Calculated properties

According to mTASK, Cd$_3$MgS$_2$Se$_2$ [No. 42] has a calculated VBM–CBM gap of 3.17 eV.
According to PBEsol, MgScNO [P4/mmm] (at 3 GPa) has a V/N of 10.3 A^3/atom.
At the rVV10 level, Mo$_2$S$_5$SeSn [No. 8] (-3% biaxial strain parallel to (001)) shows a lowest zone-center optical phonon frequency (negative if imaginary) of 73.99 cm⁻¹.
According to r²SCAN+SOC, WTi [Fd-3m] has a density of states within about 0.2 eV of the Fermi energy of 1.396 states/eV per atom.
Experimentally, VP2 (C2/m) has a density of 4.557 g/cm³ (X-ray) and a = 8.463, b = 3.105, c = 7.169 Å (Rietveld refinement of powder XRD, on the paper's own axes). According to r2SCAN, VP2 [C2/m] has a density of 4.586 g/cm^3, a mean nearest-neighbor separation of 2.370 Å, a lattice parameter along the a axis of 8.410 Å, a b lattice parameter of 3.112 Å, a unit-cell edge length c of 7.157 Å and a ∠(a, c) of the conventional cell of 119.2 deg.
According to PET-OMat-S (machine-learned potential), CLa$_2$ [No. 164] has a V/N of 27.5 A^3/atom.
At the r2SCAN level, AlMgYZn$_2$ [No. 119] (fixed MgYZn$_2$In cell) shows a lowest zone-center optical phonon frequency (negative if imaginary) of 94.44 cm⁻¹.
At the HSE06 level, HgS$_2$Se$_2$Zn$_3$ [No. 6] (uniaxial [100] strain of +2%) shows a calculated min. direct gap of 1.732 eV, an energy relative to the unstrained structure of 2.840 meV per atom and a uniaxial normal stress (compression negative) of 1.987 GPa.
At the MACE-MPA-0 (machine-learned potential) level, W8AlC3 [P422] shows a V/N of 12.7 A^3/atom.
At the PET-MAD-S 1.6 (machine-learned potential) level, C$_3$Nb$_2$Ta$_2$ [No. 160] shows a Hill-averaged shear modulus G$_H$ of 125.0 GPa, a VRH-averaged elastic modulus E of 320.1 GPa, a c$_{11}$ of 430.8 GPa, a c$_{12}$ of 144.2 GPa, a c$_{13}$ of 150.5 GPa and a c$_{33}$ of 433.2 GPa.
According to LDA, InNbTi$_2$ [No. 123] has a calculated VBM–CBM gap of 0.00 eV.
At the PBEsol level, BrClILi$_3$ [No. 9] (-0.75% biaxial strain parallel to (100)) shows a static k value of 5.0.
According to PBEsol, Ca2La2IrRu3Sn4 [Fmm2] has a V/N of 23.7 A^3/atom.
At the r2SCAN level, Ag$_2$CuPd$_5$ [No. 139] shows an intrinsic resistivity at 300 K of 5.0 μΩ-cm.
According to PBEsol, In3AlP2As2 [P3m1] (-4.5% uniaxial strain along [1-100], other dimensions held) has a lowest zone-center optical phonon frequency (negative if imaginary) of 31.55 cm⁻¹.
According to PBEsol, AgBr$_4$H$_2$Rb [No. 23] has a Hill-averaged shear modulus G$_H$ of 5.36 GPa, a VRH-averaged elastic modulus E of 14.00 GPa, a ν (Hill average) of 0.305, a polycrystalline longitudinal elastic wave velocity v$_l$ of 2.201 km/s and a shear sound speed (polycrystalline) of 1.166 km/s.
According to rVV10, Be$_4$S$_3$Se [No. 107] has an electron band mass of 0.51 mₑ.
According to PET-MAD-S 1.6 (machine-learned potential), AuBrNa$_2$ [No. 225] (remark: without LO-TO splitting) has a highest phonon wavenumber at q = 0 (without LO–TO splitting) of 145 cm⁻¹.
According to r²SCAN+rVV10, TiWPtAl5 [Pmm2] has a V/N of 15.0 A^3/atom.
At the LDA level, AuHf$_2$Mn [No. 123] (fixed Hf$_2$MoAu cell) shows a density of states within about 0.2 eV of the Fermi energy of 0.688 states/eV per atom and a mean Fermi velocity ⟨v$_F$⟩ of 3.835 10⁵ m/s.
At the r2SCAN level, CLu$_3$Mg [No. 221] shows an incompressibility of 80 GPa.
At the rSCAN level, AuCs$_2$I [No. 225] shows an electron band mass of 0.39 mₑ.
At the OFR2 level, O$_4$Y$_2$Zn [No. 227] shows an electron band mass of 0.34 mₑ.
At the r2SCAN level, AsMo [No. 187] shows a phonon-limited basal-plane resistivity at 300 K of 16.03 μΩ-cm, a c-axis resistivity due to electron-phonon scattering at 300 K of 12.07 μΩ-cm, an electron-phonon coupling constant λ of 0.267 and a mean free path l$_e$ of conduction electrons at 300 K of 9.232 nm.